formula; symmetry; system; measured; functional; remark; atomic volume [Å^3/atom]
SrAg₂Se₂; I4/mmm; -; -; DFT (r2SCAN); -; 23.6
CGeSi₄; P3m1; -; -; hybrid DFT (HSE06); -; 17.2
tantalum diboride (TaB₂); P6₃/mmc; -; TaB2 (P6/mmm): volume 8.93 Å³/atom (diffraction); r2SCAN-L; -; 9.8
Pb2Zn2Se3Te; C2; -; -; hybrid DFT (HSE06); -; 31.7
Sr2Ru4Si2AsP; Amm2; -; -; hybrid DFT (HSE06); -; 18.2
BeO2; Pa-3; -; -; PET-OMat-S (machine-learned potential); -; 6.7
Cu2AlGaCl8; C2; -; -; optB88-vdW; doubtful: it relaxed to a cell whose proportions differ from the given one's by over 8%; 23.7
Nb3Ir; Pm-3n; -; volume 16.92 Å³/atom (diffraction); DFT (PBEsol); -; 16.7
SrCaPt₃Zn; R3m; +1.5% uniaxial strain parallel to [11̄00]; -; MACE-MPA-0 (machine-learned potential); -; 19.9
Sr₂CaTe₃; P3̄m1; -; -; WC; -; 34.3
LaPdZnGe₂; I4̄m2; (110)-plane biaxial strain: -2%; -; hybrid DFT (HSE06); -; 18.9
K₂BeGeCl₆; R3; -; -; AM05; -; 33.4
copper(I) phosphate (Cu₃PO₄); P3̄m1; -; -; r2SCAN+D3(BJ); -; 11.0
CdHg6Te7; R3m; -; -; HISS; -; 34.6
KNbO3; P4mm; +2% uniaxial strain along [001]; unstrained KNbO3 (P4mm): volume 12.98 Å³/atom (diffraction); DFT (r2SCAN); -; 13.2
CaMg3; Fm-3m; -; -; DFT (r2SCAN); -; 25.9
SnGe4; R3m; -; -; CHGNet 0.3.0 (machine-learned potential); -; 26.1
Nb2WRuC4; P3m1; -; -; PET-OMat-S (machine-learned potential); -; 10.9
ordered ZrS₁.₅Se₀.₅; Pm; -; -; rVV10; -; 23.7
ordered Ga₀.₄Al₀.₆As; R3m; -; -; PET-OMat-S+D3(BJ) (machine-learned potential); -; 22.8
Sn2PtS4Se2; C2/m; -; -; r2SCAN+D3(BJ); -; 22.8
Lu₂PbI₂; R3̄m; -; -; BEEF-vdW; -; 37.1
InGa₃Te₃S; P3m1; -; -; r2SCAN+D3(BJ); -; 29.5
NaCl-type gallium antimonide; -; -; -; PET-OMat-S (machine-learned potential); -; 24.1